Calculated properties

* strontium fluorotitanate (SrTiF<sub>6</sub>) [Fm-3m]: HSE12 calculated band gap 7.82 eV
* iron nickel silicide FeNiSi<sub>8</sub> [Cmmm]: HSE06 calculated band gap 0.00 eV
* dialuminum trisulfide (Al<sub>2</sub>S<sub>3</sub>) [P3m1], at the lattice parameters of Al<sub>2</sub>Se<sub>3</sub>: LDA+SOC calculated band gap 1.95 eV; vs measured: unstrained Al2S3 (α, P61): band gap = 4.1 eV (300 K)
* magnesium mercury oxide Mg<sub>3</sub>HgO<sub>4</sub> [P3m1]: HSEsol calculated band gap 1.37 eV
* 1T-HfSe2 [P-3m1], +1.5% shear strain between [1-100] and [0001]: mBEEF calculated band gap 0.84 eV; vs measured: unstrained HfSe2 (P-3m1): band gap = 1.1 eV
* beryllium zinc sulfide BeZnS<sub>2</sub> [P-4m2], under uniaxial strain of +3% in the [001] direction, other dimensions fixed: DD-r2SCANH calculated band gap 4.56 eV
* V-W compound V<sub>5</sub>W<sub>3</sub> [Cmmm], at the lattice parameters of Ta<sub>5</sub>W<sub>3</sub>: HSEsol calculated band gap 0.00 eV
* Cd<sub>5</sub>S<sub>2</sub>Se<sub>3</sub> [R3m]: HSE06 calculated band gap 1.53 eV
* KScTi2O6 [Imm2]: r2SCAN calculated band gap 2.70 eV
* antiperovskite Sr3NSb [Pm-3m], -1% biaxial strain in the (001) plane: MS2 calculated band gap 0.37 eV; vs measured: unstrained Sr3NSb (Pm-3m): band gap = 1.15 eV (powder, diffuse reflectance)
* Mg-Hf-Zn-Ga compound MgHfZnGa [Pmmm], (010) plane strained biaxially by +0.75%: HSE06 calculated band gap 0.00 eV
* Sc-In compound ScIn<sub>2</sub> [P6/mmm]: OFR2 calculated band gap 0.00 eV